CdI2-type FeBr2 [P-3m1, trigonal]
functional: LDA (VWN)
net moment: 1.33 μB per atom
experimental value: saturation moment per atom 1.416 μB (in a saturating field, 4.2 K, magnetization above the metamagnetic transition at 3.15 T)

GdCo3Si2 [Imma]
functional: PBE+U
net moment: 1.17 μB per atom

trigonal Zn2V3O8 [P31c, trigonal]
functional: r²SCAN
net moment: 0.23 μB per atom

hexagonal FeRhGe [P-62m, hexagonal]
functional: GGA-PBEsol
net moment: 0.96 μB per atom